Calculated properties

- GeSSe in #156: PBE+D3(BJ) (remark: doubtful) lowest Γ-point phonon frequency excluding acoustic modes (imaginary reported as negative) 130.7 cm-1
- Ta2NbSi6 in #21, P = 2.5 GPa: WC N(E_F) 0.348 states/eV per atom
- Rb2PtI6 in Fm-3m, -1.5% biaxial strain in the (001) plane: WC theoretical lowest direct band-gap energy E_dir 0.256 eV [observed: unstrained Rb2PtI6 (Fm-3m): optical gap = 1.33 eV (powder)]
- LaY3N4 in #65: GGA-PBE (remark: doubtful: the gap is so narrow that the bands may be crossed or inverted) theoretical lowest direct band-gap energy E_dir 0.057 eV